DFT results

1. GaMnSm (space group P4/nmm, tetragonal): MACE-MPA-0 (machine-learned potential) average volume per atom 21.3 Å³/atom
2. SrGeP2O8 (space group C2/m): SevenNet-l3i5 (machine-learned potential) average volume per atom 12.7 Å³/atom; vs experimental value: SrGeP2O8 (C2/c): volume 12.17 Å³/atom (293 K, diffraction)
3. ordered Ga0.4Al0.6P (space group Cm, monoclinic): PET-OMAD-S (machine-learned potential) average volume per atom 20.3 Å³/atom
4. As2S3 (space group P21/m, monoclinic): LDA average volume per atom 20.9 Å³/atom; vs experimental value: As2S3 (P21/c): volume 23.38 Å³/atom (diffraction)
5. TiRh (space group P4/mmm): PBEsol average volume per atom 14.5 Å³/atom; vs experimental value: volume 14.95 Å³/atom (diffraction)
6. ordered SnS0.25Se0.75 (space group C2/m, monoclinic): MACE-MPA-0 (machine-learned potential) average volume per atom 27.1 Å³/atom
7. BiIn (space group Fm-3m, cubic): PET-OMAD-S (machine-learned potential) average volume per atom 29.7 Å³/atom; vs experimental value: BiIn (P4/nmm): volume 29.88 Å³/atom (diffraction)
8. AlLiSe2 (space group I-42d, tetragonal): PBEsol average volume per atom 23.1 Å³/atom
9. CdZn4Sc6Si (space group Cmmm, orthorhombic): r2SCAN average volume per atom 18.8 Å³/atom
10. ordered Mg0.25Cd0.75Se0.75Te0.25 (space group Pmm2, orthorhombic): SOGGA average volume per atom 22.9 Å³/atom
11. K3SiCl7 (space group P4/mbm, tetragonal): PBEsol average volume per atom 26.4 Å³/atom
12. ordered Sc2Te0.5Se2.5 (space group C2, monoclinic): MACE-MPA-0 (machine-learned potential) average volume per atom 25.6 Å³/atom
13. ordered Sn0.125Ge0.125Si0.75 (space group I-4, tetragonal): GFN1-xTB (tight binding) average volume per atom 23.3 Å³/atom
14. BaSrZr2O6 (space group I-42m): PBEsol average volume per atom 14.1 Å³/atom
15. NiTiGe (space group P-62m, hexagonal), +1.6% biaxial strain in the (10-10) plane: r2SCAN average volume per atom 14.0 Å³/atom
16. Ni4AuSr (space group P-6m2, hexagonal): PET-OMat-S (machine-learned potential) average volume per atom 16.0 Å³/atom
17. ReTi4Se8 (space group C2/m, monoclinic): PET-OMat-S (machine-learned potential) average volume per atom 20.5 Å³/atom
18. WMn3O6 (space group R-3, rhombohedral): rSCAN (remark: not the ground state) average volume per atom 11.7 Å³/atom; vs experimental value: volume 11.96 Å³/atom (diffraction)
19. ordered TiFeRhGa0.5Al0.5 (space group P-4m2, tetragonal): r2SCAN average volume per atom 13.0 Å³/atom
20. Al4NiPtRu2 (space group P4mm, tetragonal): MACE-MPA-0 (machine-learned potential) average volume per atom 13.4 Å³/atom
21. BePb4S4Te (space group I4/m, tetragonal): MACE-MPA-0 (machine-learned potential) average volume per atom 26.1 Å³/atom
22. Sc4CSeS2 (space group P-1, triclinic), -1.2% biaxial strain in the (001) plane: r2SCAN average volume per atom 16.9 Å³/atom
23. Pb4GeSe3Te2 (space group R-3m): r2SCAN average volume per atom 30.0 Å³/atom
24. RuSb (space group Pnma), +2.4% biaxial strain in the (010) plane: PBEsol average volume per atom 18.2 Å³/atom; vs experimental value: unstrained RuSb (Pnma): volume 18.15 Å³/atom (diffraction)